DFT results

Ni$_{2}$Fe [P4/mmm] by r2SCAN => largest atomic moment 3.16 μB, magnetisation 1.57 T, size of the spin polarisation at Fermi level 48 %, lead of parallel spins over the best other order 41 meV per magnetic atom [measured: Ni2Fe (alloy, Fm-3m): saturation moment per atom 1.444 μB (2 K, SQUID)]
Ni$_{3}$Fe$_{3}$Mn$_{2}$ [R3m] by r2SCAN => largest atomic moment 3.67 μB, magnetisation 2.29 T, size of the spin polarisation at Fermi level 68 %, lead of parallel spins over the best other order 50 meV per magnetic atom
Cu2Zn3(AsO4)3 [C2/c] by r2SCAN+U => largest atomic moment 0.69 μB, magnetisation 0.00 T, lead of parallel spins over the best other order -1 meV per magnetic atom
Gd2O3 [P-1] by r2SCAN (remark: the magnetic order is undecided) => largest atomic moment 6.86 μB, magnetisation 0.19 T, lead of parallel spins over the best other order -4 meV per magnetic atom